Crystal & Symmetry & System & Method & Remark & Result & observed \\
\hline
HfTaSSe3 & P3m1 & - & PBE & doubtful: it includes the strain energy of another functional's geometry & formation energy per atom -1.11 eV atom⁻¹ & - \\
zinc selenate & Cmcm & - & PBE & - & lattice constant a 5.558 Å; unit-cell parameter b 8.310 Å; unit cell dimension c 6.726 Å; ρ 4.455 g cm⁻³; average nearest-neighbor distance 1.735 Å & a = 5.511, b = 8.11, c = 6.585 Å (powder, 302 K, on the paper's own axes) \\
ZnWO4 & F-43m & - & PBEsol & - & Voigt–Reuss–Hill shear modulus 10.82 GPa; VRH-averaged elastic modulus E 30.81 GPa; stiffness matrix element C11 75.33 GPa; stiffness matrix element C12 63.08 GPa; stiffness matrix element C44 15.84 GPa & - \\
Ba₃Bi₂O₆ & I4/mmm & - & PBE & - & me* 0.61 m_e & - \\
monoclinic CuF2 & P21/c & -4.5% uniaxial strain along [001] & MACE-MPA-0 (machine-learned potential) & not the ground state & total energy per atom referenced to zero strain 6.378 meV per atom; longitudinal stress in uniaxial tension (+) or compression (−) -3.686 GPa & - \\
Mn₂Fe₃ & Fmmm & - & MACE-MPA-0 (machine-learned potential) & - & Voigt–Reuss–Hill shear modulus 77.05 GPa; VRH-averaged elastic modulus E 184.7 GPa; Poisson's ratio (Voigt–Reuss–Hill average) 0.198; polycrystalline longitudinal sound velocity 4.985 km/s; polycrystalline transverse sound velocity 3.058 km/s; θD from the mean sound velocity 449.4 K & - \\
PbSnSTe & P4/mmm & - & optB88-vdW & - & Voigt–Reuss–Hill shear modulus 26.05 GPa; VRH-averaged elastic modulus E 64.96 GPa; stiffness matrix element C11 75.81 GPa; stiffness matrix element C12 41.93 GPa; stiffness matrix element C13 9.12 GPa; stiffness matrix element C33 113.4 GPa & - \\
Zr₃Mo₂AlN₆ & P3m1 & - & SevenNet-l3i5 (machine-learned potential) & - & frequency of the lowest Γ-point optical mode (negative values denote imaginary frequencies) 12.06 cm^-1 & - \\
KPt₂S₃ & R-3m & - & HSE06@PBE & - & calculated lowest direct band-gap energy E_dir 2.118 eV & - \\
BaSrTi2O6 & P4/mmm & -3% uniaxial strain along [001] & PBEsol & - & average strain perpendicular to the loading direction 0.775 % & - \\
boron arsenide & - & nanosheet & GFN1-xTB (tight binding) & without LO-TO splitting & highest Γ-point phonon frequency 852 cm^-1 & - \\
AgLiCl₂ & R-3m & - & PBEsol & - & formation energy per atom -1.13 eV atom⁻¹ & - \\
ZrWO₅ & P1 & - & PBE & - & me* 1.90 m_e & - \\
fcc cobalt & - & - & PBEsol & doubtful & stiffness matrix element C11 347.7 GPa; stiffness matrix element C12 205.6 GPa & C11 = 225 GPa (298 K), C12 = 160 GPa (298 K) \\
In₂GaAlSe₆ & P-6m2 & - & SevenNet-0 (machine-learned potential) & - & frequency of the lowest Γ-point optical mode (negative values denote imaginary frequencies) -77.03 cm^-1 & - \\
Nb3Ir3SnGeSi2 & Pm & - & PET-OMat-S (machine-learned potential) & - & frequency of the lowest Γ-point optical mode (negative values denote imaginary frequencies) 62.73 cm^-1 & - \\
Pb₂CuCdO₄ & P4/mmm & - & LDA & - & density of states within about 0.2 eV of the Fermi energy 0.111 states/eV per atom & - \\
hexagonal cadmium sulfide & - & -1.6% uniaxial deformation along [11-20] & PBEsol & - & frequency of the lowest Γ-point optical mode (negative values denote imaginary frequencies) 40.87 cm^-1 & - \\
In₃GaN₄ & Pmmm & at p = 3 GPa & PBEsol & doubtful & density of states within about 0.2 eV of the Fermi energy 0.202 states/eV per atom & - \\
TaSnS2Se2 & P3m1 & - & PBE+D3(BJ) & - & formation energy per atom -0.54 eV atom⁻¹ & - \\
YGaAlN₃ & Imm2 & - & GW (G0W0 from PBE) & - & calculated band gap Eg 2.15 eV & - \\
HfSn3O8 & P2/m & +2.4% biaxial strain in the (001) plane & PBE & - & harmonic average of the effective mass of holes over crystal directions 2.135 m_e; total energy per atom referenced to zero strain 11.21 meV per atom; mean in-plane normal stress in the tension-positive convention 5.800 GPa & - \\
CuAu-ordered Ga₂SbAs & - & (100) plane strained biaxially by +1.5% & PET-OMAD-S+D3(BJ) (machine-learned potential) & - & total energy per atom referenced to zero strain 4.258 meV per atom; mean in-plane normal stress in the tension-positive convention 1.809 GPa & - \\
Ga₅AlAs₅P & P3m1 & - & PBE & - & harmonic average of the effective mass of holes over crystal directions 0.101 m_e & - \\